First-principles data

r²SCAN predicts that Al2Ga2La (P-3m1) has an average volume per atom of 22.9 Å³/atom.
PET-OMAD-S (machine-learned potential) predicts that rock-salt SeSr has an average volume per atom of 29.7 Å³/atom. In the lab, SeSr (Fm-3m) shows a volume of 30.23 Å³/atom (diffraction).
EAM (force field) predicts that Pt (at 2.5 GPa) has an average volume per atom of 14.9 Å³/atom. When Pt (Fm-3m) at ambient pressure is measured, the volume is 15.08 Å³/atom (diffraction).
r²SCAN gives L12 In3Y (at 4 GPa) an average volume per atom of 23.2 Å³/atom. Experimentally, In3Y (Pm-3m) at ambient pressure has a volume of 24.33 Å³/atom (diffraction).
MACE-MPA-0 (machine-learned potential) gives B2 YZn (Pm-3m) (-1.5% uniaxial strain along [001]) an average volume per atom of 22.7 Å³/atom. As measured, unstrained YZn (Pm-3m) has a volume of 22.56 Å³/atom (diffraction).
GGA-PBE predicts that C4NbTaTi2 (P4/mmm) has an average volume per atom of 10.8 Å³/atom.
DFT-LDA gives KLaO2 (R-3m) an average volume per atom of 17.6 Å³/atom. As measured, KLaO2 (R-3m) has a volume of 18.49 Å³/atom (diffraction).
CHGNet 0.3.0 (machine-learned potential) gives bcc Ta an average volume per atom of 18.4 Å³/atom. Experiment gives it a volume of 18.01 Å³/atom (diffraction).
GGA-PBE predicts that rock-salt SSr has an average volume per atom of 27.9 Å³/atom. Experimentally, it has a volume of 27.26 Å³/atom (diffraction).
GGA-PBEsol predicts that InBP2 (P-4m2) has an average volume per atom of 17.5 Å³/atom.
GGA-PBEsol predicts that C2HfNTi2 (I4mm) has an average volume per atom of 10.6 Å³/atom.
GGA-PBEsol predicts that Na2HgO2 (I4/mmm) has an average volume per atom of 15.4 Å³/atom. Measurements on Na2HgO2 (I4/mmm) find a volume of 15.58 Å³/atom (diffraction).
GGA-PBEsol predicts that zinc-blende BeSe has an average volume per atom of 16.9 Å³/atom.
r²SCAN gives Mo2NP (P-6m2) an average volume per atom of 12.1 Å³/atom.
GGA-PBE predicts that Ba2N (R-3m) has an average volume per atom of 33.8 Å³/atom. Experiment gives Ba2N (R-3m) a volume of 35.03 Å³/atom (293 K, diffraction).
GGA-PBEsol gives TaAlRu2 (P4/mmm) an average volume per atom of 14.4 Å³/atom.
GGA-PBEsol predicts that rock-salt BaTe (Fm-3m) has an average volume per atom of 41.8 Å³/atom. As measured, it has a volume of 42.62 Å³/atom (diffraction).
PET-OMAD-S (machine-learned potential) gives rock-salt CTa (at 4 GPa) an average volume per atom of 10.8 Å³/atom. When CTa (Fm-3m) at ambient pressure is measured, the volume is 11.04 Å³/atom (diffraction).
PET-OMat-S (machine-learned potential) predicts that beta-CSi (+1.5% biaxial strain in the (110) plane) has an average volume per atom of 10.8 Å³/atom. Experiment gives unstrained CSi (F-43m) a volume of 10.35 Å³/atom (diffraction).
GGA-PBEsol predicts that Mo2NbTa (Fm-3m) has an average volume per atom of 16.3 Å³/atom.
SevenNet-0 (machine-learned potential) predicts that HfSiC2 (P3m1) (-1.6% uniaxial strain along [1-100]) has an average volume per atom of 12.8 Å³/atom.
rigid-ion Morse (force field) gives alpha-LiAlO2 (R-3m) (at 4.5 GPa) an average volume per atom of 7.8 Å³/atom. In experiments on LiAlO2 (P41212) at ambient pressure, the volume is 10.43 Å³/atom (345 K, diffraction).
AM05 gives GeMgN2 (P3m1) an average volume per atom of 12.3 Å³/atom.
GGA-PBE predicts that ISb (P6_3/mmc) has an average volume per atom of 31.8 Å³/atom.
DFT-LDA gives AsNb (I4_1md) an average volume per atom of 16.8 Å³/atom. As measured, it has a volume of 17.39 Å³/atom (diffraction).
PET-OMAD-S (machine-learned potential) predicts that LiAlGe (F-43m) has an average volume per atom of 17.6 Å³/atom. In the lab, it shows a volume of 17.81 Å³/atom (293 K, diffraction).
GGA-PBEsol predicts that Mo (Im-3m) (+1.6% biaxial strain in the (001) plane) has an average volume per atom of 15.7 Å³/atom. In experiments on unstrained Mo (Im-3m), the volume is 15.59 Å³/atom (diffraction).
r²SCAN predicts that hexagonal CW (P-6m2) has an average volume per atom of 10.4 Å³/atom. When it is measured, the volume is 10.38 Å³/atom (diffraction).
GGA-PBEsol gives As2B3Sb (P3m1) an average volume per atom of 15.0 Å³/atom.
MS2 predicts that BGaP2 (P-4m2) has an average volume per atom of 15.4 Å³/atom.
GGA-PBE gives rock-salt CaS (Fm-3m) an average volume per atom of 23.3 Å³/atom. In the lab, CaS (Fm-3m) shows a volume of 23.03 Å³/atom (diffraction).
MACE-MPA-0 (machine-learned potential) gives B2 ZnAu (Pm-3m) an average volume per atom of 16.2 Å³/atom. In the lab, it shows a volume of 16.23 Å³/atom (diffraction).